{"formula": "PuS₂O₉", "sg": "P1̄", "xc": "r2SCAN+U", "absolute local spin moment on Pu including SOC [Bohr magnetons]": 1.48}
{"formula": "TiNbMnFe", "sg": "P4mm", "xc": "r²SCAN", "reflectance (λ = 450 nm) [%]": 60, "reflectance (λ = 550 nm) [%]": 61, "reflectance (λ = 633 nm) [%]": 59, "reflectance (λ = 650 nm) [%]": 58}
{"formula": "Li₂Mg₃Si₂", "sg": "R3m", "xc": "r²SCAN", "convex hull distance ΔE_hull [meV per atom]": 11, "E_coh per atom [eV atom⁻¹]": 2.75, "mass density [g/cm³]": 1.86}
{"formula": "GdTi₂O₅", "sg": "Pbam", "xc": "r2SCAN+U", "hole effective mass along the c axis [m₀]": 1.9}
{"formula": "LaY₂ScBi₄", "sg": "P2/m", "xc": "r2SCAN+rVV10", "volume per atom [Å3/atom]": 31}
{"formula": "Hf₂Ti₃Ga₄", "sg": "P2₁/c", "xc": "r²SCAN", "g(EF) [per eV per atom]": 0.56}
{"formula": "CoF₂", "sg": "Pnma", "xc": "r2SCAN+U", "incompressibility [GPa]": 34, "experiment": "CoF2 (P42/mnm): bulk modulus = 104 GPa (at room temperature, by x-ray diffraction under pressure)"}
{"formula": "Ir₄CuB₃", "sg": "Pmmm", "xc": "r²SCAN", "volume per atom [Å3/atom]": 11}